{"formula": "ZrTa4C5", "sg": "R-3m", "case": "+2.4% uniaxial strain along [0001]", "xc": "PET-MAD-S 1.6 (machine-learned potential)", "volume [Å³ per atom]": 11.6}
{"formula": "In2GaAlSb4", "sg": "#25", "xc": "PBE+D3", "hole mass (harmonic mean over directions) [m_e]": 0.065}
{"formula": "CaLa2TiO6", "sg": "#14", "case": "uniaxial [010] strain of +0.75%", "xc": "DFT (PBEsol)", "energy relative to the unstrained cell [meV/atom]": 0.296, "uniaxial stress, positive in tension [GPa]": 1.096}
{"formula": "Ir2CoNiAl4", "sg": "#123", "xc": "DFT (PBEsol)", "formation energy [eV per atom]": -0.77}
{"formula": "α-cristobalite silicon dioxide", "case": "uniaxial [110] strain of +2%", "measured": "unstrained SiO2 (P42/mnm): optical gap 8.75 eV (single crystal, 290 K, optical absorption threshold)", "xc": "PBE+D3", "computed smallest direct gap [eV]": 5.990}
{"formula": "Rb2SnPbI6", "sg": "#123", "xc": "DFT (PBEsol)", "volume [Å³ per atom]": 47.4}
{"formula": "Ga3P2As", "sg": "P3m1", "case": "+3.6% shear strain between [1-100] and [0001]", "xc": "PW91", "electron effective mass [electron masses]": 0.18}
{"formula": "In2GaAl3N6", "sg": "#8", "xc": "PET-MAD-S 1.6+D3(BJ) (machine-learned potential)", "formation energy [eV per atom]": -0.96}
{"formula": "CuAu-ordered Ga2AsSb", "sg": "P-4m2", "case": "on the lattice of In2AsSb", "xc": "LDA (VWN)", "density of states within about 0.2 eV of the Fermi level [states/eV per atom]": 0.471}
{"formula": "Zr2Fe3Ge", "sg": "#194", "case": "uniaxial [0001] strain of +1%", "measured": "unstrained Zr2Fe3Ge (MgZn2 type, P63/mmc): a = 5.02, c = 8.169 Å", "xc": "DFT (PBE)", "lattice constant a [Å]": 5.003, "lattice constant c [Å]": 8.274, "density [g/cm³]": 7.826, "mean distance to the nearest neighbour [Å]": 2.609, "shortest distance from Fe to its first shell of neighbours [Å]": 2.414, "longest distance from Fe to its first shell of neighbours [Å]": 2.964}
{"formula": "1T-tin(IV) selenide", "measured": "volume 25.64 Å³/atom (diffraction)", "xc": "r2SCAN+rVV10", "volume [Å³ per atom]": 26.4}
{"formula": "VNb2N3", "sg": "C2/m", "xc": "SevenNet-l3i5 (machine-learned potential)", "formation energy [eV per atom]": -0.93}